First-principles data

Calculations on In2ZrCl6 (space group R-3) with HSE06+BSE yield a binding energy of the lowest direct exciton of 0.686 eV, an energy of the lowest bright exciton of 2.995 eV and a refractive index at 589 nm with excitons of 2.329.
Calculations on CsCrTe2 (space group R3m) (under biaxial strain of +1% in the (0001) plane) with DD-r2SCANH yield a net magnetic moment of 0.75 μB per atom.
With r2SCAN+rVV10, we obtain for ordered PtIn0.2Al0.8 (space group P4/mmm) (remark: doubtful: it includes the strain energy of another functional's geometry) a formation energy of -0.91 eV per atom.
Calculations on RuCu3Al3 (space group R3m) (uniaxial strain ∥ [11-20]: +2%) with r²SCAN yield a lattice constant a of 2.749 Å, a lattice constant c of 42.41 Å, a density of 6.585 g/cm³, a mean distance to the nearest neighbour of 2.553 Å, a shortest distance from Ru to its first shell of neighbours of 2.555 Å and a longest distance from Ru to its first shell of neighbours of 2.816 Å.
Calculations on MnCo2Pb (space group Fm-3m) (uniaxial strain ∥ [001]: +0.75%) with SevenNet-0 (machine-learned potential) yield an energy relative to the unstrained cell of 0.128 meV/atom and a uniaxial stress, positive in tension of 0.380 GPa.
Calculations on TiTa2NiSi4 (space group Pmm2) (at 3 GPa) with PBEsol yield a lattice constant a of 3.390 Å, a lattice constant b of 7.369 Å, a lattice constant c of 4.487 Å, a density of 8.604 g/cm³, a mean distance to the nearest neighbour of 2.477 Å and a shortest distance from Ti to its first shell of neighbours of 2.572 Å.
Calculations on SnO (space group Cmce) (at 6 gigapascals) with HSE06+D3 yield a theoretical band gap of 1.53 eV. Experimentally, SnO (P4/nmm) at ambient pressure has a band gap of 0.7 eV.
With PET-OMat-S (machine-learned potential), we obtain for SrMgZnSi2 (space group P42/mmc) a formation energy of -0.31 eV per atom.
With r2SCAN+D3(BJ), we obtain for Hf2NbS5Te (space group Cm) (uniaxial strain ∥ [100]: -1.5%) a density of states within about 0.2 eV of the Fermi level of 0.353 states/eV per atom, an energy relative to the unstrained cell of 2.195 meV/atom and a uniaxial stress, positive in tension of -1.986 GPa.
Calculations on Y2Ga3 (space group Cmcm) with PBEsol yield a formation energy of -0.71 eV per atom.
Calculations on ZnWO4 (space group P-1) with PBEsol (remark: doubtful: it relaxed to a cell whose proportions differ from the given one's by over 8%) yield a volume of 11.0 Å³ per atom. When ZnWO4 (P2/c) is measured, the volume is 11.03 Å³/atom (diffraction).
Calculations on KAlSe2 (space group I4/mcm) (under biaxial strain of -2.4% in the (001) plane) with HSE06 yield a strain normal to the (001) plane of 0.492 %.